Calculated properties

Calculations on Cd<sub>3</sub>Zn<sub>2</sub>Se<sub>3</sub>STe [Cm] (-1% uniaxial strain along [010]) with Stillinger-Weber (force field) (remark: without LO-TO splitting) yield a top zone-centre optical mode of 405 1/cm.
With GFN1-xTB (tight binding), we obtain for Pb<sub>4</sub>GeSe<sub>3</sub>Te<sub>2</sub> [R3m] (remark: without LO-TO splitting) a top zone-centre optical mode of 187 1/cm.
With r2SCAN+D3(BJ), we obtain for Li<sub>2</sub>BiSbTe<sub>4</sub> [P2/m] (remark: without LO-TO splitting) a top zone-centre optical mode of 211 1/cm.
With SOGGA, we obtain for CrC [Fm-3m] (-0.8% biaxial strain in the (110) plane) (remark: without LO-TO splitting) a top zone-centre optical mode of 527 1/cm.
Calculations on SrZn<sub>2</sub>GaSn [Imm2] with HSE (remark: without LO-TO splitting) yield a top zone-centre optical mode of 221 1/cm.
With r²SCAN, we obtain for Ti<sub>4</sub>TaAg<sub>3</sub> [P4/mmm] (remark: without LO-TO splitting) a top zone-centre optical mode of 238 1/cm.
Calculations on RbAcSe<sub>2</sub> [P6<sub>3</sub>/mmc] (on the lattice of RbAcTe2) with r2SCAN+D4 (remark: without LO-TO splitting) yield a top zone-centre optical mode of 146 1/cm.
With MACE-MPA-0 (machine-learned potential), we obtain for WCuAl<sub>2</sub> [I4/mmm] (remark: without LO-TO splitting) a top zone-centre optical mode of 257 1/cm.
With GGA-PBEsol, we obtain for dreyerite (BiVO<sub>4</sub>) (-0.8% biaxial strain in the (001) plane) (remark: without LO-TO splitting) a top zone-centre optical mode of 869 1/cm. In experiments on unstrained BiVO4 (I41/amd), the highest zone-centre phonon is 858 cm⁻¹ (Raman).
Calculations on La<sub>2</sub>GaSi<sub>3</sub> [Pmm2] with PET-OMAD-S (machine-learned potential) (remark: without LO-TO splitting) yield a top zone-centre optical mode of 404 1/cm.
Calculations on VNi [P21/m] (+1.6% uniaxial strain along [010], other dimensions held) with HSE12s (remark: without LO-TO splitting) yield a top zone-centre optical mode of 288 1/cm.
With GGA-PBEsol, we obtain for GaAl<sub>3</sub>As<sub>3</sub>P [R3m] (remark: without LO-TO splitting) a top zone-centre optical mode of 399 1/cm.
With GGA-PBEsol, we obtain for SrCu<sub>2</sub>Al<sub>3</sub> [P6/mmm] (remark: without LO-TO splitting) a top zone-centre optical mode of 378 1/cm.
Calculations on H<sub>4</sub>SnP<sub>2</sub>F<sub>2</sub> [C2/m] (-3% biaxial strain in the (001) plane, other dimensions held) with rVV10 (remark: without LO-TO splitting) yield a top zone-centre optical mode of 2418 1/cm.
Calculations on Ta<sub>2</sub>Mo<sub>3</sub>N<sub>5</sub> [P-6m2] with PET-OMat-S (machine-learned potential) (remark: without LO-TO splitting) yield a top zone-centre optical mode of 599 1/cm.
With PET-OMAD-S (machine-learned potential), we obtain for AlVO4 [Cmcm] (remark: without LO-TO splitting) a top zone-centre optical mode of 971 1/cm.